{"compound": "Zr₂NCl", "space_group": "P6̄m2", "system": "in the Ti₂NCl lattice", "method": "DFT (LDA)", "calculated VBM–CBM gap [eV]": 0.00}
{"compound": "NbZr₃O₈", "space_group": "P4̄m2", "system": "biaxially strained by -3% in the (001) plane", "method": "DFT-PBEsol", "calculated VBM–CBM gap [eV]": 0.00}
{"compound": "Y2Mn2O7", "space_group": "Fd-3m", "method": "DFT (r2SCAN)", "calculated VBM–CBM gap [eV]": 1.77}
{"compound": "Sc₆Se₂Te₇", "space_group": "C2/m", "method": "hybrid DFT (HSE06)", "calculated VBM–CBM gap [eV]": 1.37}
{"compound": "PbZn₄Se₅", "space_group": "I4/mmm", "system": "at a pressure of 6 GPa", "method": "DFT-PBEsol", "calculated VBM–CBM gap [eV]": 0.00}
{"compound": "PZT 50/50 (Pb₂ZrTiO₆)", "space_group": "P4mm", "method": "revTPSS", "calculated VBM–CBM gap [eV]": 2.42}
{"compound": "Al3PAs2", "space_group": "P3m1", "system": "+3% shear strain between [11-20] and [0001]", "method": "GW (G₀W₀@PBE)", "calculated VBM–CBM gap [eV]": 1.88}
{"compound": "Na₂NbPO₆", "space_group": "R32", "method": "DFT-PBEsol", "calculated VBM–CBM gap [eV]": 1.97}
{"compound": "TaVSe₅", "space_group": "Pm", "method": "DFT-PBE", "calculated VBM–CBM gap [eV]": 0.17}
{"compound": "ruthenium ditelluride (RuTe₂)", "space_group": "Pa3̄", "system": "at a pressure of 6 GPa", "method": "HSEsol", "calculated VBM–CBM gap [eV]": 0.61, "measured": "RuTe2 (Pa-3) at ambient pressure: band gap = 0.39 eV (single crystal, optical absorption)"}
{"compound": "cubic cesium germanium trichloride", "space_group": "Pm3̄m", "method": "HSE06@PBE", "calculated VBM–CBM gap [eV]": 1.39}
{"compound": "Zr₂Sb₂TeSe", "space_group": "P2₁/m", "system": "at a pressure of 3 GPa", "method": "HSEsol", "calculated VBM–CBM gap [eV]": 0.00}